Formula  Symmetry  Functional  Remark  Result  experimental value
ReNClF4  P-1  r²SCAN+rVV10  -  net magnetization 0.00 μ_B/atom  -
Co9Ni7H4  R3m  r2SCAN  -  calculated VBM–CBM gap 0.00 eV  -
Ag3BiS3  P-1  r²SCAN+rVV10  -  mean atomic volume 21.6 Å^3/atom  -
TlLuS2  R-3m  HSE06+D3  -  calculated VBM–CBM gap 1.70 eV  -
Zr2Cu  I4/mcm  r2SCAN  -  mean atomic volume 19.0 Å^3/atom  Zr2Cu (I4/mmm): volume 19.33 Å³/atom (diffraction)
NiSiAs  P2_1/c  r2SCAN  -  mean atomic volume 14.7 Å^3/atom  -
Ta3Ni2Te4  P2/m  r²SCAN+rVV10  -  net magnetization 0.00 μ_B/atom  -
RbMg2Se2Br  Imm2  r²SCANh  -  ΔEf -1.59 eV atom⁻¹  -
FeAl3  P4_2/mnm  PBE  -  ΔEf -0.32 eV atom⁻¹  FeAl3 (C2/m): formation enthalpy -112.1 kJ/mol (298 K)
Rb2NiFeO4  Pc  r²SCAN+U  -  density 4.33 g cm⁻³  -
Cu2HgSnTe4  I-4  r2SCAN  -  calculated VBM–CBM gap 0.00 eV  -
Y2Cr4Al3C3  C2/m  r2SCAN  -  largest site-resolved magnetic moment 1.53 Bohr magnetons; net magnetization 0.00 T; spin polarization ratio at the Fermi energy (absolute value) 0.0 %; energy gain of the FM state over the most stable alternative spin configuration -39 meV per magnetic atom  -
ZnAs2  I4_122  r²SCAN+rVV10  -  ΔEf -0.13 eV atom⁻¹  ZnAs2 (P21/c): formation enthalpy -10 kcal/mol (298 K)
Cs2ThBr6  Fm-3m  DD-r²SCANH with spin-orbit coupling  -  DD-r2SCANH minimum direct gap minus fundamental gap 0.00 eV  -
Y3Mn2N5  Immm  r2SCAN  -  largest site-resolved magnetic moment 2.74 Bohr magnetons; net magnetization 0.00 T; spin polarization ratio at the Fermi energy (absolute value) 0.0 %; energy gain of the FM state over the most stable alternative spin configuration -275 meV per magnetic atom  -
rock-salt CdO  -  HSE06 with spin-orbit coupling  -  calculated VBM–CBM gap 0.88 eV  band gap 0.84 eV (rocksalt, 300 K, indirect)
Hf2Co9Si8  P6/mmm  r2SCAN  -  density 8.17 g cm⁻³; energy relative to competing phases 68 meV per atom; cohesive energy Ec 5.38 eV atom⁻¹; density of states at the Fermi level 0.38 per eV per atom  -
Rb3AuGe4  Pmmn  PBE  -  mean atomic volume 34.6 Å^3/atom  volume 32.68 Å³/atom (diffraction)
Y5Pd4  Cmcm  r2SCAN  -  ΔEf -0.78 eV atom⁻¹  -
SrFe2O4  P2_1/m  r2SCAN  -  density 4.80 g cm⁻³; energy relative to competing phases 90 meV per atom; cohesive energy Ec 5.27 eV atom⁻¹  -
Mg2NiSn  F-43m  PBE  -  ΔEf -0.05 eV atom⁻¹  -
KLaMg7As6  P312  r2SCAN  -  ΔEf -0.92 eV atom⁻¹  -
Cs2RbMnO4  P2_1/m  r²SCAN+U  -  mass of O2 liberated in step 1 per unit mass of starting material 1.4 %  -
CaCu5-type ThFe5  -  PBE  -  mean atomic volume 14.9 Å^3/atom  volume 15.34 Å³/atom (diffraction)
TlYF6  P21/m  r2SCAN  -  mean atomic volume 12.2 Å^3/atom  -
NaV2O4  C2/m  r²SCAN+U  the magnetic order is undecided  net magnetization 0.43 μ_B/atom  -
Ni6MoO8  Fm-3m  r²SCAN+U  -  density 6.38 g cm⁻³; energy relative to competing phases 110 meV per atom  -
ZnInAlTe4  I-4  DD-r²SCANH with spin-orbit coupling  -  DD-r2SCANH minimum direct gap minus fundamental gap 0.30 eV  -
GdSbO4  I41/a  r2SCAN  -  mean atomic volume 13.0 Å^3/atom  -
NaZn4As3  R-3m  r²SCAN+rVV10  -  G-modulus 31 GPa; Young's modulus 77 GPa  -
Ag2Te  Cmcm  PBE  -  density 6.74 g cm⁻³; cohesive energy Ec 2.52 eV atom⁻¹  Ag2Te (P21/c): cohesive energy 2.82 eV per atom (heats of formation); Ag2Te (hessite, P21/c): density 8.5 g/cm³
ordered Cs0.5Li0.5MnP  P4/nmm  a study of an altermagnet's splitting in HSE06 (with r²SCAN+rVV10's k-mesh correction)  from a coarse k-mesh  average altermagnetic spin splitting (HSE06) 0.101 eV  -